Calculated properties

We ran PBE+D3 on Os2Si3 (Pbcn) and found that its volume is 13.9 Å³/atom. In the lab, it shows a volume of 13.74 Å³/atom (diffraction). We ran vdW-DF-cx on calcite-type VBO3 (R-3c) and found that its formation energy is -2.41 eV/atom. We ran r2SCANh on YAlO3 perovskite (remark: of the electrons alone, at long wavelengths) and found that its refractive index is 1.93 and its birefringence is 0.0277. Experimentally, YAlO3 (Pnma) has a refractive index of 1.95 (single crystal, at 370 nm, Ce-activated) and a size of the birefringence of 0.017 (single crystal, at 589 nm). We ran r2SCAN+rVV10 on 1T-VSe2 and found that its net magnetic moment is 0.36 μB/atom. We ran PBEsol on chalcopyrite CuGaTe2 and found that its volume is 26.8 Å³/atom. When RbClO3 (R3m) is calculated with r2SCAN (remark: the highest of several in any direction), the LO phonon at Γ is 1021 cm⁻¹. When B1 YN (at the r²SCAN equilibrium geometry) is calculated with QSGW, the theoretical least direct gap is 2.22 eV. When it is measured, the smallest direct gap is 1.45 eV (powder, optical absorption edge). When chalcopyrite CdSnP2 (I-42d) is calculated with SCAN, the formation energy is -0.14 eV/atom. When CdSnP2 (I-42d) is measured, the formation enthalpy is -89.8 kJ/mol. When BaMn2As2 (I4/mmm) is calculated with r2SCAN, the lattice constant a is 4.167 Å and the lattice constant c is 13.478 Å. Experiment gives it a = 4.169, c = 13.473 Å (tetragonal ThCr2Si2-type, single crystal, 293 K, single-crystal x-ray diffraction). When Pb2V2O5(SeO3)2 (P-1) (at the r²SCAN equilibrium geometry) is calculated with PBE0, the theoretical band gap is 4.41 eV. In experiments on Pb2V2O5(SeO3)2 (triclinic), the band gap is 2.39 eV. When Ti2InC MAX phase is calculated with revPBE+D3 (remark: without LO-TO splitting), the highest zone-center phonon frequency is 662 cm-1. When anatase TiO2 (I41/amd) is calculated with SCAN, the formation energy is -3.38 eV/atom. In experiments on it, the formation enthalpy is -224.6 kcal/mol (anatase, 298 K). When Ca2Ge (Pnma) is calculated with vdW-DF-cx, the volume is 27.0 Å³/atom. When Ca2Ge (P63mc) is measured, the volume is 31.39 Å³/atom (diffraction). When orthoferrite SmFeO3 (Pnma) is calculated with HSE06+D3, the lattice constant a is 5.576 Å, the lattice constant b is 7.640 Å and the lattice constant c is 5.336 Å. When it is measured, a = 5.592, b = 7.708, c = 5.399 Å (296 K, diffraction, on the paper's own axes). We ran HSE06 on chalcopyrite CdSiAs2 (I-42d) (on the r2SCAN structure) (remark: on the structure from r²SCAN) and found that its electronic permittivity is 10.6. When it is measured, the electronic permittivity is 11.6 (in the basal plane). We ran vdW-DF-cx on CeNiC2 (Amm2) and found that its volume is 12.7 Å³/atom. When B3 BeS (at the r²SCAN equilibrium geometry) is calculated with an optimally tuned hybrid, the theoretical band gap is 4.88 eV. In the lab, BeS (F-43m) shows a band gap of 5.5 eV. When monoclinic ZnAs2 is calculated with AM05, the volume is 23.1 Å³/atom. Experiment gives it a volume of 23.29 Å³/atom (diffraction). We ran revTPSS on BiCdO2Cl (P21/m) and found that its volume is 19.0 Å³/atom. In the lab, BiCdO2Cl (P21/m) shows a volume of 18.65 Å³/atom (293 K, diffraction). When Heusler Co2TiAl (Fm-3m) is calculated with PBE, the formation energy is -0.62 eV/atom. When Co2TiAl (Fm-3m) is measured, the formation enthalpy is -220 kJ/mol (powder, 298 K, high-temperature direct synthesis calorimetry). We ran r2SCAN+D4 on K3CdB5O10 (P21/c) and found that its lattice constant a is 7.532 Å, its lattice constant b is 18.696 Å, its lattice constant c is 8.345 Å and its cell angle β is 120.88 degrees. We ran HSE06 on antiferroelectric orthorhombic NaNbO3 (Pbcm) and found that its theoretical least direct gap is 3.90 eV. When NaNbO3 (Pbcm) is measured, the smallest direct gap is 4.45 eV (295 K, spectroscopic ellipsometry). When wurtzite BeO (P63mc) is calculated with r2SCAN0 (remark: without LO-TO splitting), the highest zone-center phonon frequency is 920 cm-1. Experiment gives it a highest zone-centre phonon of 1097 cm⁻¹ (bromellite, Raman). We ran vdW-DF2 on A15 Nb3Pb and found that its volume is 20.8 Å³/atom. In experiments on Nb3Pb (Pm-3n), the volume is 18.30 Å³/atom (diffraction). We ran LDA on GaSb-I and found that its formation energy is -0.13 eV/atom. Experiment gives it a formation enthalpy of -41.9 kJ/mol, or -0.217 eV per atom. When SmNbO4 (C2/c) is calculated with r2SCAN+D4, the static dielectric constant is 19.9. When SmNbO4 (C2/c) is measured, the static permittivity is 18.8 (ceramic, microwave frequency (GHz)). When delta-AlO(OH) (Pmn21) is calculated with r2SCANh, the elastic constant C33 is 365 GPa, the elastic constant C44 is 172 GPa and the elastic constant C66 is 134 GPa. When rock-salt EuTe (Fm-3m) is calculated with LAK, the volume is 37.2 Å³/atom. As measured, EuTe (Fm-3m) has a volume of 35.68 Å³/atom (diffraction). We ran r2SCAN+D3 on spinel CdCr2Se4 (Fd-3m) (remark: D3 may have made this false) and found that its net magnetic moment is 0.86 μB/atom. When it is measured, the net moment is 0.857 μB/atom (at a low temperature, by SQUID magnetometry, on a polycrystal). We ran MS2 on SrHI3O9 (P21/c) and found that its formation energy is -0.93 eV/atom. We ran DD-r2SCANH with spin-orbit coupling on Rb2TeI6 (Fm-3m) (r2SCAN+rVV10 optimized structure) and found that its theoretical least direct gap is 2.27 eV. When Fe2B2O5 (P-1) is calculated with optB88-vdW, the spin moment of Fe is 3.36 μB.